Computed values

compound	symmetry	system	method	result	observed
LaLuO3	P3m1, trigonal	+0.8% uniaxial strain along [0001]	HSE06@PBE	calculated smallest direct gap 6.047 eV	LaLuO3 (Pnma): optical gap 5.6 eV (at an unstated temperature, on a single crystal)
In2Ga2PSb3	Amm2, orthorhombic	+2.4% biaxial strain in the (001) plane	PBEsol	largest In–ligand distance in the first coordination shell 2.841 angstrom; lattice strain Δd/d_0 of the (001) planes -2.575 %	-